When a neutral missing Ti atom in Pb3ZrTi2O9 (Cmm2) (simulation box of 30 atoms) is calculated with DFT (PBEsol), the calculated widest gap near the Fermi level is 1.474 eV and the calculated gap between filled and empty levels is 0.576 eV.
When a neutral missing O atom (next to 3 Mg and 1 Pb) in Mg4SnPbO8 (F-43m) (simulation box of 28 atoms) is calculated with HSE06@PBE, the calculated widest gap near the Fermi level is 1.824 eV and the calculated gap between filled and empty levels is 1.824 eV.
When RuSeTe (Pmn21) is calculated with HSE06@PBE, the calculated widest gap near the Fermi level is 1.247 eV and the calculated gap between filled and empty levels is 1.247 eV.
We ran HSE06@PBE on GaAl2As3 (Imm2) and found that its calculated widest gap near the Fermi level is 2.066 eV and its calculated gap between filled and empty levels is 2.066 eV.
When Sb incorporated on the Ge sublattice in rutile GeO2 (P42/mnm) (on 1 of 8 sublattice sites) is calculated with optB88-vdW, the calculated widest gap near the Fermi level is 0.805 eV and the calculated gap between filled and empty levels is 0.000 eV. Experimentally, undoped GeO2 (rutile, P42/mnm) has an optical gap of 5.35 eV (direct-allowed transition).
When B incorporated on the Ga sublattice in luzonite AlGa3As4 (P-43m) (on 1 of 12 sublattice sites) is calculated with HSE06@PBE, the calculated widest gap near the Fermi level is 1.519 eV and the calculated gap between filled and empty levels is 1.519 eV. As measured, Ga0.75Al0.25As (alloy, F-43m) has a band gap of 1.81 eV (film, 300 K, direct, reflectivity).
When Li3SbS3 (R-3) is calculated with revPBE, the calculated widest gap near the Fermi level is 2.128 eV and the calculated gap between filled and empty levels is 2.128 eV.
We ran DFT (PBE) on Sb incorporated on the Sn sublattice (next to 5 S and 1 Se) in a sheet of TiSn3S7Se (16.7% Sb doping) and found that its calculated widest gap near the Fermi level is 0.260 eV and its calculated gap between filled and empty levels is 0.000 eV.
When Ge4SSe3 (Pm) is calculated with r2SCAN+rVV10, the calculated widest gap near the Fermi level is 1.128 eV and the calculated gap between filled and empty levels is 1.128 eV. Experiment gives GeS0.25Se0.75 (alloy, Pnma) a band gap of 1.27 eV (nanostructure, diffuse reflectance).
We ran PBE0@PBE on Mg3ZnO4 (P-6m2) and found that its calculated widest gap near the Fermi level is 4.769 eV and its calculated gap between filled and empty levels is 4.769 eV.
We ran hybrid DFT (HSE06) on In3GaP4 (P1) and found that its calculated widest gap near the Fermi level is 1.503 eV and its calculated gap between filled and empty levels is 1.503 eV. As measured, In0.75Ga0.25P (P63mc) has a band gap of 1.6 eV (nanostructure, 10 K, photoluminescence assigned to band-to-band emission).
When Si incorporated on the As sublattice (next to 4 Ga) in InGaPAs (R3m) (on 1 of 8 sublattice sites) is calculated with DFT (r2SCAN), the calculated widest gap near the Fermi level is 0.544 eV and the calculated gap between filled and empty levels is 0.000 eV.
We ran DFT (r2SCAN) on Al incorporated on the Mg sublattice in MgPb2S2Se (C2/m) (on 1 of 5 sublattice sites) and found that its calculated widest gap near the Fermi level is 0.392 eV and its calculated gap between filled and empty levels is 0.000 eV.
We ran rev-vdW-DF2 on Cl incorporated on the Br sublattice in InBr (Cmcm) (on 1 of 12 sublattice sites) and found that its calculated widest gap near the Fermi level is 1.114 eV and its calculated gap between filled and empty levels is 1.114 eV. Experiment gives InBr (Cmcm) a band gap of 2.13 eV (an indirect exciton gap, at 2 K, by wavelength-modulated absorption, on a single crystal).
We ran r2SCANh on GaAl2N3 (P3m1) and found that its calculated widest gap near the Fermi level is 4.005 eV and its calculated gap between filled and empty levels is 4.005 eV. Measurements on GaAl2N3 (alloy, P63mc) find a band gap of 4.87 eV (film, optical transmittance and reflectance).
When BaSrZrGeO6 (F-43m) is calculated with HSE06@PBE, the calculated widest gap near the Fermi level is 5.999 eV and the calculated gap between filled and empty levels is 5.999 eV.
We ran DFT (r2SCAN) on normal spinel MgGa2O4 and found that its calculated widest gap near the Fermi level is 4.274 eV and its calculated gap between filled and empty levels is 4.274 eV.
We ran HSE06@PBE on Pb4SnS2Te3 (C2/m) and found that its calculated widest gap near the Fermi level is 0.516 eV and its calculated gap between filled and empty levels is 0.516 eV.
We ran DFT (PBE) on N incorporated on the O sublattice (site 4 of 4) in MgZn3O4 (P3m1) (6.25% N doping) and found that its calculated widest gap near the Fermi level is 1.074 eV and its calculated gap between filled and empty levels is 0.000 eV. Measurements on Mg0.25Zn0.75O (alloy, wurtzite, P63mc) find a band gap of 3.8 eV (film, 300 K, optical absorption).
When Zn2SeTe (P3m1) is calculated with HSE06@PBE, the calculated widest gap near the Fermi level is 1.254 eV and the calculated gap between filled and empty levels is 1.254 eV. Experimentally, ZnSe0.5Te0.5 (alloy, F-43m) has a band gap of 2.3 eV.
We ran DFT (PBEsol) on CrBO3 (R-3c) and found that its calculated widest gap near the Fermi level is 1.382 eV and its calculated gap between filled and empty levels is 1.382 eV.
When a neutral Y interstitial in YScSiO5 (C2) (32-atom cell) is calculated with HSE06+D3(BJ)-ATM, the calculated widest gap near the Fermi level is 4.606 eV, the calculated gap between filled and empty levels is 0.862 eV, the net spin moment of the cell is 1 μB and the largest spin moment on one atom is 0.428 μB.
When Ti substituting for Ta (site 3 of 3) in Ta3SbO10 (Pm) (1 in 6) is calculated with PBEsol+U, the calculated widest gap near the Fermi level is 1.456 eV and the calculated gap between filled and empty levels is 0.090 eV.
When Mg2GeSiO6 (R3) is calculated with revPBE, the calculated widest gap near the Fermi level is 4.741 eV and the calculated gap between filled and empty levels is 4.741 eV.